Simulation summary

MgHgZnTe3 [P3m1], (11-20) surface, 4.5 Å film | PBE+D3 | computed Eg^dir: 2.061 eV
GeO2, (001) film, ≈11 Å thick, O → Se substitution at the outermost O sites | PBE0@PBE | computed Eg^dir: 3.145 eV
BiPTa2O4S4 [#8], sheet, 1 monolayer | GGA-PBE | computed Eg^dir: 2.544 eV
MoSeTe [#164], sheet, 2L | PBE0@PBE | computed Eg^dir: 2.530 eV
CaSnF2I2 [#99], sheet, 1 monolayer | HSE06@PBE | computed Eg^dir: 3.384 eV
tetragonal BaO2 [I4/mmm] | GGA-PBEsol | computed Eg^dir: 2.006 eV
3R-MoSe2, sheet, 4L | GGA-PBEsol | computed Eg^dir: 1.335 eV [observed: bulk MoSe2 (P63/mmc): smallest direct gap = 1.57 eV (300 K, A exciton transition energy, exciton binding not added)]
rock-salt BaSe [Fm-3m] | PBE+D3 | computed Eg^dir: 2.207 eV [observed: smallest direct gap = 3.66 eV (NaCl type, single crystal, 2 K, direct gap at X point)]
bismuth telluride (Bi2Te3) [#166], sheet, 3L | HSE06@PBE | computed Eg^dir: 0.720 eV [observed: bulk Bi2Te3 (R-3m): smallest direct gap = 0.18 eV]
BiSbS3 [#8], sheet, 1 monolayer | PBE+D3 | computed Eg^dir: 1.412 eV
silver sulfide (Ag2S) [#63], (010) slab, 10.4 Å slab | HSE06@PBE | computed Eg^dir: 2.506 eV [observed: bulk Ag2S (P21/c): band gap = 1.0 eV (diffuse reflectance spectroscopy)]
CsAsF6(11-20) slab [#148], 11.1 Å slab | HSE06@PBE | computed Eg^dir: 8.193 eV
CaAl2Si2-type BaCd2As2 [P-3m1], (10-11) surface, 10.6 Å film | GGA-PBE | computed Eg^dir: 0.545 eV [observed: bulk BaCd2As2 (P-3m1): band gap = 0.73 eV (powder, photoluminescence)]
Sn2GeSeTe2 [P3m1], (11-20) surface, 8.7 Å film | GGA-PBE | computed Eg^dir: 0.819 eV
CdI2-type MgBr2 [#164], sheet, 4L | HSE | computed Eg^dir: 5.790 eV [observed: bulk MgBr2 (P-3m1): band gap = 8.2 eV]
open-framework Si (Si24), (001) slab, H-terminated 6.3 Å slab | HSE | computed Eg^dir: 1.365 eV [observed: bulk Si (Cmcm): smallest direct gap = 1.39 eV (powder, optical absorption edge)]